hexagonal Si₄C₃Ge (space group P6₃mc, hexagonal) / rev-vdW-DF2 / cell length a 3.048 Å / lattice parameter c 26.06 Å / calculated density 3.501 g/cm^3 / mean NN distance 1.958 Å
monoclinic La₂YLuO₆ (space group P2₁/c, monoclinic), (001)-plane biaxial strain: +3% / DFT (PBE) / cell length a 6.037 Å / cell parameter along the b axis 6.240 Å / lattice parameter c 10.24 Å / calculated density 6.808 g/cm^3 / mean NN distance 2.271 Å / minimum first-shell distance around O 2.207 Å
trigonal InAl₄BN₆ (space group P3m1, trigonal) / DFT-LDA / cell length a 3.076 Å / lattice parameter c 15.05 Å / calculated density 4.276 g/cm^3 / mean NN distance 1.816 Å
Ruddlesden–Popper KLaTiO₄, under an applied pressure of 7.5 GPa / DFT (PBEsol) / cell length a 3.755 Å / lattice parameter c 13.05 Å / calculated density 5.230 g/cm^3 / mean NN distance 2.071 Å / minimum first-shell distance around K 2.560 Å / d_max from K to its first coordination shell 2.661 Å [experiment: KLaTiO4 (P4/nmm) at ambient pressure: a = 3.841, c = 13.47 Å (298 K, diffraction)]
Sn2HfGeSi2N8 (space group Cm), +1.6% uniaxial strain along [001] / DFT (PBEsol) / cell length a 10.34 Å / cell parameter along the b axis 6.074 Å / lattice parameter c 6.100 Å / calculated density 6.983 g/cm^3 / mean NN distance 1.906 Å / minimum first-shell distance around Hf 2.087 Å
RuNiGaAl (space group P4mm), -2% biaxial strain in the (001) plane / DFT (PBEsol) / cell length a 2.927 Å / lattice parameter c 5.762 Å / calculated density 8.629 g/cm^3 / mean NN distance 2.509 Å / minimum first-shell distance around Ni 2.495 Å / d_max from Ni to its first coordination shell 2.927 Å
Zn2STe (space group R3m) / DFT (PBEsol) / cell length a 4.047 Å / lattice parameter c 19.86 Å / calculated density 5.137 g/cm^3 / mean NN distance 2.400 Å
tetragonal Fe₅Co₄Ni (space group P4/mmm, tetragonal) / DFT (PBEsol) / cell length a 2.796 Å / lattice parameter c 14.05 Å / calculated density 8.676 g/cm^3 / mean NN distance 2.422 Å
Ti4SiC (space group Imma) / DFT (PBEsol) / cell length a 5.997 Å / cell parameter along the b axis 6.315 Å / lattice parameter c 9.632 Å / calculated density 4.217 g/cm^3 / mean NN distance 2.179 Å
tetragonal LaYGa₂O₆ (space group P4/mmm, tetragonal), under an applied pressure of 3 GPa / DFT (PBEsol) / cell length a 3.811 Å / lattice parameter c 7.615 Å / calculated density 6.956 g/cm^3 / mean NN distance 2.054 Å / minimum first-shell distance around O 1.880 Å / d_max from O to its first coordination shell 1.928 Å
monoclinic ZrPtSe₄ (space group P2/c, monoclinic), (100)-plane biaxial strain: -0.5% / PBE+D3(BJ) / cell length a 5.952 Å / cell parameter along the b axis 7.102 Å / lattice parameter c 6.364 Å / calculated density 7.439 g/cm^3 / mean NN distance 2.567 Å / minimum first-shell distance around Pt 2.525 Å
orthorhombic Co₂PtPd (space group Pmmm, orthorhombic), (001)-plane biaxial strain: -1.5% / DFT (PBEsol) / cell length a 2.600 Å / cell parameter along the b axis 3.615 Å / lattice parameter c 5.338 Å / calculated density 13.88 g/cm^3 / mean NN distance 2.593 Å / minimum first-shell distance around Pd 2.600 Å